DFT results

- NiCrOF5 (space group Pc): r2SCAN+U+rVV10 calculated band gap 1.6 eV
- Cs3ScF6 (cesium hexafluoroscandate) (space group R-3c): DFT-r2SCAN volume 24 Å³ per atom
- Ba2RhCuGe2 (space group P2_1): DFT-PBE volume 26 Å³ per atom
- CaScFeGa6 (space group F-43m): DFT-r2SCAN largest atomic moment 2.34 μB, magnetisation 0.16 T, size of the spin polarisation at Fermi level 18 %, lead of parallel spins over the best other order 96 meV per magnetic atom
- U2Pt2Sn (space group P4_2/mnm), spin-restricted: DFT-r2SCAN volume 21 Å³ per atom
- AgTcCl6 (space group P-1): r2SCAN+rVV10 magnetic moment 0.2 μB per atom
- Ti2VB4C (space group P63/mmc): DFT-r2SCAN density 4.85 g/cm³, energy above competing phases 51 meV/atom, cohesive energy 6.74 eV/atom, states at Fermi level 0.26 per eV per atom
- SiO2 (silica) (space group Ama2): DFT-r2SCAN density 2.20 g/cm³, energy above competing phases 7 meV/atom, cohesive energy 6.46 eV/atom; vs measured: SiO2 (phase not stated): cohesive energy = 6.416 eV per atom (atomisation enthalpy); SiO2 (α-tridymite): density = 2.26 g/cm³
- SbAs3TeS5 (space group P21): r2SCAN+D4 magnetic moment 0.0 μB per atom
- PrSF (space group P4/nmm): DFT-HSE06 (remark: 4f levels left out) calculated least direct gap 2.08 eV; vs measured: optical gap = 2.6 eV (tetragonal, PbFCl type, diffuse reflectance)
- Li2TaNbO4 (space group C2), no spin: DFT-r2SCAN density 7.80 g/cm³, cohesive energy 5.96 eV/atom, states at Fermi level 0.272 per eV per atom
- Hf9Os7Hg2Sb2 (space group P4mm): r2SCAN+rVV10 density 15.62 g/cm³, cohesive energy 6.93 eV/atom, states at Fermi level 0.305 per eV per atom
- Th2N2Te (space group I4/mmm): optB86b-vdW calculated band gap 1.6 eV
- half-Heusler LiInSn: HSE06 with spin-orbit coupling calculated band gap 0.0 eV
- RbBaHgBi (space group F-43m): DFT-r2SCAN magnetic moment 0.0 μB per atom
- AlAsO4 (space group C2221): AFQMC on cohesion (with the RPA's size correction) cohesive energy by AFQMC 5.16 eV per atom, share of the cohesive energy that comes from correlation 39 %
- AuSbF8 (space group P-1): r2SCAN+rVV10 density 5.52 g/cm³, energy above competing phases 29 meV/atom, cohesive energy 3.27 eV/atom
- Cs3CuCoO5 (space group P-1): DFT-r2SCAN volume 22 Å³ per atom
- SrPb2Cl6 (space group P-62m): G0W0 with spin-orbit coupling calculated band gap 4.5 eV
- MgV7O8 (space group C2/m): DFT-r2SCAN magnetic moment 0.0 μB per atom
- CsPdRuF6 (space group Imma): DFT-r2SCAN magnetic moment 0.3 μB per atom
- FeInI4Br (space group P1): r2SCAN+U+rVV10 volume 40 Å³ per atom
- CuAl2PN4 (space group Pnma): DFT-HSE06 calculated band gap 3.6 eV
- Li7Al (space group Pm-3): DFT-PBE magnetic moment 0.0 μB per atom
- TiNbFe4 (space group F-43m): DFT-r2SCAN largest atomic moment 2.44 μB, magnetisation 1.05 T, size of the spin polarisation at Fermi level 3 %
- GaAlSiO4 (space group P63): DFT-PBE density 2.99 g/cm³, energy above competing phases 101 meV/atom, cohesive energy 5.68 eV/atom
- LuCuP2Se6 (space group P-31c): DFT-HSE06 calculated band gap 1.9 eV
- ReSiB (space group Pnma): DFT-r2SCAN formation energy -0.3 eV per atom
- RbZrS2 (space group P6_3/mmc): DFT-r2SCAN magnetic moment 0.0 μB per atom
- γ-CuTi-type TiAg: DFT-r2SCAN volume 17 Å³ per atom; vs measured: TiAg (P4/mmm): volume = 17.17 Å³/atom (diffraction)
- Sr2Ge (distrontium germanide) (space group Fm-3m): DFT-PBE calculated least direct gap 0.35 eV
- Ba4MnO5 (space group Pmmn): DFT-PBE volume 19 Å³ per atom